Computed values

r2SCAN-L run on Ni3Fe in Pmmm finished: magnetization M = 1.17 μ_B/atom; vs experiment: Ni3Fe (Pm-3m): saturation moment per atom 1.183 μB (magnetic induction)
DFT-r2SCAN run on V3SnO8 in P2, +1.5% biaxial strain in the (100) plane finished: magnetization M = 0.25 μ_B/atom